Computed values

We ran r2SCAN+rVV10 on monoclinic AgSbS2 (space group C2/c, monoclinic) and found that its V/N is 23 Å³/atom. Experimentally, it has a volume of 23.17 Å³/atom (diffraction).

When the nickel boride NiB (space group Pbca, orthorhombic) is calculated with DFT (r2SCAN), the V/N is 8 Å³/atom. In experiments on NiB (Cmcm), the volume is 8.02 Å³/atom (diffraction).

When SiIF3 (space group P2_1/m, monoclinic) is calculated with r2SCAN+D4, the V/N is 22 Å³/atom.

When Cu2HgHfTe4 (space group Pma2) is calculated with HSEsol, the V/N is 29 Å³/atom.

When Gd2ONF (space group P-3m1, trigonal) is calculated with DFT (r2SCAN), the V/N is 15 Å³/atom.

When ArCrI3 (space group P6_3/mmc, hexagonal) is calculated with DFT (PBE), the V/N is 49 Å³/atom.

When VRh3Ga2 (space group P-3m1) is calculated with DFT (PBE), the V/N is 14 Å³/atom.

When the cesium lanthanum copper sulfide CsLa2CuS4 (space group C2/m, monoclinic) is calculated with r2SCAN+rVV10, the V/N is 28 Å³/atom.

When the lithium barium indium arsenide LiBaInAs2 (space group I-4m2, tetragonal) is calculated with DFT (r2SCAN), the V/N is 25 Å³/atom.

We ran hybrid DFT (HSE06) on chalcopyrite AgFeSe2 (space group I-42d) and found that its V/N is 25 Å³/atom.

We ran r2SCAN+rVV10 on (C4H4N2)(C2Br4) (space group P-1) and found that its V/N is 16 Å³/atom.

We ran r2SCAN+rVV10 on KBa2GdO4 (space group P-421c) and found that its V/N is 21 Å³/atom.